Simulation summary

Formula	Space group	Case	Functional	Result	experiment
Ba2YNbO6	Fm-3m	-	DFT (PBEsol)	lattice parameter along the a axis 8.409 Å; mass per unit volume 6.171 g/cm³; mean nearest-neighbor separation 2.208 Å; min. internuclear distance 1.988 Å	a = 8.434 Å (295 K, powder XRD), density = 6.11 g/cm³
Ga2InN3	P3m1	Pb on the In site (site 2 of 2), 1-in-6 replacement	DFT (PBE)	lattice parameter along the a axis 3.342 Å; unit cell dimension c 16.55 Å; mean dopant-site bond length (CN = 4) 2.236 Å; relative variation of the volume per atom 1.362 %	-